* In2Ga3AlN6 (space group P3m1): SevenNet-0 (machine-learned potential) elastic stiffness c44 59.59 GPa, polycrystalline Poisson's ratio ν (Hill average) 0.310, Vickers hardness H_V from an empirical formula 10.67 GPa, polycrystalline longitudinal elastic wave velocity v_l 6.604 km/s, polycrystalline transverse sound velocity 3.466 km/s, elastic-constant Debye temperature T_D 491.7 K
* CdGa2O4 (space group R3m), +3% shear strain between [1-100] and [0001]: HSE06@PBE calculated band gap 2.98 eV; vs experiment: unstrained CdGa2O4 (Fd-3m): band gap = 3.5 eV (powder, diffuse reflectance)
* MgCdGa4O8 (space group No. 216): PBEsol+D3 (remark: doubtful: it includes the strain energy of another functional's geometry) enthalpy of formation -2.07 eV per atom
* RbYCdN2 (space group No. 115): DFT (PBEsol) average volume per atom 22.9 A^3/atom
* rock-salt YSe: PET-MAD-S 1.6 (machine-learned potential) enthalpy of formation -2.03 eV per atom
* AlBN2 (space group No. 156): DFT (PBE) (remark: without LO-TO splitting) maximum zone-center phonon frequency (no LO-TO splitting) 1003 cm^-1
* Ga2BiAlO6 (space group No. 8): SevenNet-0 (machine-learned potential) (remark: without LO-TO splitting) maximum zone-center phonon frequency (no LO-TO splitting) 664 cm^-1
* Cu2InGaO4 (space group P-3m1): DFT (PBEsol) G_Hill 43.65 GPa, VRH Young's modulus 119.1 GPa, elastic stiffness c11 188.4 GPa, elastic stiffness c12 86.46 GPa, elastic stiffness c13 111.0 GPa
* WMnCo2P2 (space group No. 31), +2% isotropic strain within the (100) plane: DFT (PBEsol) DOS within ~0.4 eV of E_F 0.729 states/eV per atom, electron spin polarization in an energy window around E_F 3.63 %, highest spin magnetic moment among all atomic sites 2.783 Bohr magnetons, E_strained − E_unstrained 7.848 meV/atom, average in-plane stress (σ_xx + σ_yy)/2 (tensile > 0) 5.501 GPa
* ordered Hf0.5Zr0.5O2 (space group No. 123): DFT (r2SCAN) theoretical density 8.539 g/cm3, mean NN distance 2.187 angstrom, lattice constant a 3.580 angstrom, cell parameter along the c axis 5.064 angstrom, mean Zr-site bond distance (CN = 8) 2.200 angstrom
* WMo2N3 (space group P-3m1): BLYP DOS within ~0.4 eV of E_F 0.469 states/eV per atom
* ThCoGa4 (space group No. 63), -4.5% uniaxial strain parallel to [001]: DFT (r2SCAN) (remark: doubtful: the k-mesh, or the interpolation on it, may be too coarse) DOS within ~0.4 eV of E_F 0.386 states/eV per atom